Calculated properties

r²SCAN+rVV10 gives a 2D slab of ordered TiCl₁.₅Br₁.₅ in R3 (layer number N = 1) a largest spin moment on one atom of 0.878 μB. r²SCAN+rVV10 gives the point defect In_{Mn} in a sheet of MnNiCl₄ (25% In-doped) a net spin moment of the cell of 22 μB and a largest spin moment on one atom of 4.386 μB. rVV10 predicts that chromium silicon tritelluride (CrSiTe₃) in R3̄ has a net moment of 0.6 μB/atom. Experiment gives CrSiTe3 (R-3) a saturation moment per atom of 0.572 μB (single crystal, 2 K, SQUID magnetometry). PBEsol gives the neutral point defect Va_{Ge} (site 3 of 3) in Si₂CGe in Pm (24-atom supercell) a mean outward shift of the defect site's first shell of neighbours of -0.253 Å and a largest shift of a host atom of 0.435 Å. PBEsol gives the point defect Si_{C} (site 2 of 3) in ordered Ta₀.₈Nb₀.₂C in R3̄m (1 out of 20) a density of states within about 0.4 eV of the Fermi level of 0.321 states/eV per atom. rev-vdW-DF2 gives the (100) surface of Hf5ZrN6 in C2/m (6.8 Å film) (remark: doubtful: it includes the strain energy of another functional's geometry) a surface energy of 1.9 J/m2. PBEsol predicts that the (112̄0) facet of magnesium dioxide (MgO₂) in R3̄m (t_film = 6.3 Å) has a surface energy of 1.5 J/m2. PET-MAD-S 1.6 (machine-learned potential) predicts that TlSrI3 in Cmcm has an energy of formation of -1.6 eV/atom. PET-OMAD-S (machine-learned potential) predicts that TiVC₂ in P4/mmm has an energy of formation of -0.7 eV/atom. SevenNet-0 (machine-learned potential) predicts that Au substituting for Pt in Cs2PtC2 in P-3m1 (1 in 6) has a substitution energy of 0.3 eV. HSE06@PBE predicts that cubic CsPbCl3 in Pm-3m has a theoretical band gap of 2.5 eV. rSCAN gives a neutral Se interstitial in ZrSeTe in P3m1 (27-atom cell, from the pure elements) (remark: doubtful: it includes the strain energy of another functional's geometry) a defect formation energy of 2.6 eV. PBE predicts that a vanadium atom occupying a tungsten lattice site in ordered W₀.₅Mo₀.₅O₃ in P4cc (1 out of 4) (remark: doubtful: the moment doesn't fit the electron count, so bands are partly filled on this k-mesh) has a net spin moment of the cell of 0.590 μB and a largest spin moment on one atom of 0.086 μB. HSE03 predicts that ordered RuGe₀.₅Si₀.₅(001) surface in P2₁ (t_film = 9.5 Å) (remark: doubtful: the step to a band edge, which was taken from another method's bands, may not hold here) has a theoretical band gap of 0.2 eV. As measured, bulk RuGe0.5Si0.5 (alloy, P213) has a band gap of 0.2 eV (electrical transport). PBEsol predicts that zinc blende aluminium phosphide has a volume of 21 Å³/atom. LDA gives a 2D slab of boron antimonide (BSb) in Fmm2 (layer number N = 1) an electron affinity of 4.4 eV.